Computed values

When Rh2PtNiAl4 (space group R-3m) is calculated with DFT-PBEsol (remark: doubtful: the cell is unstable against strain in DFT), the elastic constant C11 is 307.9 GPa, the elastic constant C12 is 162.3 GPa, the elastic constant C13 is 126.2 GPa, the elastic constant C33 is 345.2 GPa and the elastic constant C44 is 14.21 GPa.
We ran SevenNet-l3i5 (machine-learned potential) on Ti2WRh3 (space group P4/mmm) and found that its elastic constant C11 is 279.1 GPa, its elastic constant C12 is 188.0 GPa, its elastic constant C13 is 189.9 GPa, its elastic constant C33 is 300.5 GPa and its elastic constant C44 is -19.58 GPa.
In the lab, Cu (Fm-3m) shows a Poisson's ratio of 0.35 (annealed) and a longitudinal speed of sound of 4.76 km/s (polycrystal, 295 K). We ran DFT (r2SCAN) on hcp Cu (space group P63/mmc) (remark: doubtful: two programs disagree under PBEsol) and found that its elastic constant C11 is 243.8 GPa, its Poisson's ratio (Voigt–Reuss–Hill average) is 0.343 and its longitudinal wave velocity of the polycrystalline aggregate is 5.078 km/s.
We ran MACE-MPA-0 (machine-learned potential) on NiPdSn (space group I4/mmm) (remark: doubtful: the cell is unstable against strain in DFT) and found that its elastic constant C11 is 165.1 GPa, its elastic constant C12 is 99.63 GPa, its elastic constant C13 is 95.61 GPa, its elastic constant C33 is 202.6 GPa and its elastic constant C44 is -30.14 GPa.
When MgPtNiAl (space group F-43m) is calculated with EAM (force field), the elastic constant C11 is 71.96 GPa, the elastic constant C12 is 107.7 GPa and the elastic constant C44 is 40.68 GPa.
When KVBr6 (space group F-43m) is calculated with PET-MAD-S 1.6 (machine-learned potential), the elastic constant C11 is 8.44 GPa, the elastic constant C12 is 14.83 GPa, the elastic constant C44 is -0.66 GPa and the highest Gamma-point phonon wavenumber of the calculated cell is 213.7 cm-1.
When YCu5As (space group P4/mmm) is calculated with MACE-MPA-0 (machine-learned potential), the elastic constant C11 is 91.66 GPa, the elastic constant C12 is 97.35 GPa, the elastic constant C13 is 73.93 GPa, the elastic constant C33 is 91.90 GPa and the elastic constant C44 is -11.35 GPa.
When HfPdCuSn2 (space group I-4m2) is calculated with PET-OMat-S (machine-learned potential) (remark: doubtful: the cell is unstable against strain in DFT), the elastic constant C11 is 96.92 GPa, the elastic constant C12 is 118.0 GPa, the elastic constant C13 is 97.00 GPa, the elastic constant C33 is 124.4 GPa and the elastic constant C44 is 18.02 GPa.